{"compound": "GaAl4P5", "space_group": "R3m", "method": "rVV10", "remark": "doubtful: it includes the strain energy of another functional's geometry", "heat of formation [eV atom⁻¹]": -0.62}
{"compound": "GaInAsSb", "space_group": "R3m", "system": "uniaxially strained by +3% along [0001]", "method": "SevenNet-0 (machine-learned potential)", "lowest ω_opt(Γ) (< 0 if imaginary) [1/cm]": 49.74}
{"compound": "GaFeO3", "space_group": "Pm-3m", "method": "DFT (PBE)", "magnetic moment per atom [μB/atom]": 0.54, "experiment": "GaFeO3 (orthorhombic Pc2_1n, Pna21): saturation moment per atom 0.09 μB (ceramic, 5 K, vibrating sample magnetometry)"}
{"compound": "Au4Ag2Pd3Sb3", "space_group": "P3m1", "method": "DFT (PBE)", "volume per atom [Å³/atom]": 22.9}
{"compound": "Na2NiO2", "space_group": "P-3m1", "method": "DFT (r2SCAN)", "max. atomic spin moment ms [μB]": 1.237}
{"compound": "MgO2", "space_group": "Pa-3", "system": "ε_biax = +1% in the (110) plane, all other strains zero", "method": "DFT (LDA)", "mean NN distance [angstrom]": 1.674, "smallest first-neighbour distance of oxygen [angstrom]": 1.479, "d_max from O to its first coordination shell [angstrom]": 1.479}
{"compound": "MnCoS2", "space_group": "R-3m", "system": "ε = +2% along [0001], all other strain components zero", "method": "DFT (LDA)", "magnetic moment per atom [μB/atom]": 1.09}
{"compound": "Pb2SnHfO6", "space_group": "P4/mmm", "method": "DFT (PBEsol)", "calculated energy gap [eV]": 2.40}